EAM (force field) run on Fe5Co2Ni (#35) (remark: without LO-TO splitting) finished: top optical phonon = 317 cm-1
DFT (PBEsol) run on Ta4TiCrFe2 (#123) finished: energy of formation = -0.13 eV/atom
DFT (PBEsol) run on Ca2SbI (#156) (remark: without LO-TO splitting) finished: top optical phonon = 212 cm-1
DFT (PBEsol) run on CuZnInSe3 (#8) finished: shear modulus (Hill average) = 24.31 GPa, Young's modulus (Hill average) = 64.64 GPa, Poisson's ratio (Hill average) = 0.329, longitudinal speed of sound in a polycrystal = 4.114 km/s, transverse speed of sound in a polycrystal = 2.075 km/s, elastic Debye temperature = 241.6 K; vs experiment: CuZnInSe3 (alloy, F-43m): Debye temperature 223 K (calorimetric, fit of Cp/T against T² below 6 K)